Calculated properties

With GGA-PBEsol, we obtain for HfTaZn [#46] (remark: without LO-TO splitting) an ω_max(Γ) of 298 1/cm.

With GGA-PBEsol, we obtain for MoNb3C2N2 [P4/mmm] a compression modulus of 336 GPa.

With N12, we obtain for ZnGeN2 [I-42d] a lowest zone-center optical phonon frequency (negative if imaginary) of 180.1 1/cm, an average electronic part of the relative permittivity of 5.652 and a mean long-wavelength refractive index of 2.377. When ZnGeN2 (alloy, P63mc) is measured, the refractive index is 2.35 (film, at 632.8 nm, rutile prism coupling).

Calculations on SnGe4Se2Te3 [#8] with r²SCAN (remark: doubtful) yield a reciprocal of the direction-averaged inverse hole effective mass of 0.230 mₑ.

With GGA-PBEsol, we obtain for Ti3GaN2 [#194] a density of electronic states g(E) within roughly 0.4 eV on either side of the Fermi level of 0.475 states/eV per atom, a Hill shear modulus of 131.0 GPa, a Young's modulus E in the Hill approximation of 321.3 GPa, a second-order elastic constant C11 of 364.5 GPa, a second-order elastic constant C12 of 89.51 GPa and a second-order elastic constant C13 of 129.4 GPa.

With r2SCAN+D3(BJ)-ATM, we obtain for LiLa2AgO2Se2 [#115] a heat of formation of -2.48 eV atom⁻¹.

Calculations on V2Ni [Fmmm] with PET-OMat-S (machine-learned potential) yield a compression modulus of 188 GPa.

Calculations on w-BN [#186] with HSE06+BSE yield a binding energy Eb of the lowest-energy direct exciton of 0.557 eV, an energy of the first bright exciton of 9.391 eV and a RI at 589 nm (incl. excitons) of 2.164. In experiments on BN (cubic (zincblende), F-43m), the refractive index is 2.117 (at 589 nm, 300 K). In experiments on BN (hBN, P63/mmc), the exciton binding energy is 149 meV (single crystal, optical absorption and cathodoluminescence).

Calculations on Ti2NbGe6 [#21] with GGA-PBEsol yield a lowest zone-center optical phonon frequency (negative if imaginary) of 98.41 1/cm, a dimensionless electron–phonon coupling λel-ph of 0.263 and an electronic mean free path at T = 300 K of 10.43 nm.

Calculations on TaWGe2Si2 [#12] with PBEsol+SOC yield a density of electronic states g(E) within roughly 0.2 eV on either side of the Fermi level of 0.263 states/eV per atom.

With rev-vdW-DF2, we obtain for MgLaAl2 [#123] a heat of formation of -0.27 eV atom⁻¹.

With r²SCAN, we obtain for NbWO5 [#38] a density of 6.281 g cm⁻³, a mean nearest-neighbour (NN) spacing of 1.911 Å, an a of 3.824 Å, a lattice constant b of 3.788 Å, a cell parameter along the c axis of 13.02 Å and a ⟨d⟩ from the Nb site to its 6 NNs of 2.008 Å.

With GGA-PBEsol, we obtain for gamma-TeO2 (-3.6% uniaxial strain parallel to [100]) a total energy per atom referenced to zero strain of 3.030 meV/atom and a uniaxial tensile stress (negative in compression) of -1.763 GPa.

With GFN1-xTB (tight binding), we obtain for Zr2S [#194] (-1.5% uniaxial strain parallel to [0001]) an average volume per atom of 24.7 Å^3/atom.

Calculations on Sb3GaN2As2 [Amm2] with vdW-DF-cx (remark: doubtful: it includes the strain energy of another functional's geometry) yield a heat of formation of 0.30 eV atom⁻¹.

Calculations on HgGa2S2Se2 [#5] with DD-RSH-CAM yield a calculated bandgap energy of 2.51 eV.

With MACE-MPA-0+D3(BJ) (machine-learned potential), we obtain for Sr2ZrPdO6 [#225] a heat of formation of -2.54 eV atom⁻¹.

Calculations on W5Mo4 [I4/mmm] (at 5 GPa) with HSE yield a density of electronic states g(E) within roughly 0.2 eV on either side of the Fermi level of 0.365 states/eV per atom.

With optB88-vdW, we obtain for SnW2Se6 [#12] (remark: doubtful: it includes the strain energy of another functional's geometry) a heat of formation of -0.38 eV atom⁻¹.

With HSE, we obtain for Pb3ZnSe4 [Amm2] an electron effective mass m* of 0.22 mₑ.

Calculations on MgAl2O4 [#74] (using the MgGa2O4 cell parameters) with MN12-SX yield a calculated bandgap energy of 6.22 eV.

With MS-B86bl, we obtain for Al3NPSb [#8] a density of electronic states g(E) within roughly 0.4 eV on either side of the Fermi level of 0.130 states/eV per atom.

With GGA-PBEsol, we obtain for Ti2VCN2 [#8] a compression modulus of 276 GPa.

With GGA-PBEsol, we obtain for AgGaCl3Br [#1] a Hill shear modulus of 2.97 GPa, a Young's modulus E in the Hill approximation of 7.58 GPa, a Poisson's ratio from the Hill-averaged bulk and shear moduli of 0.278, a longitudinal sound speed in the polycrystalline material of 1.683 km s⁻¹ and an isotropic aggregate VS of 0.933 km s⁻¹.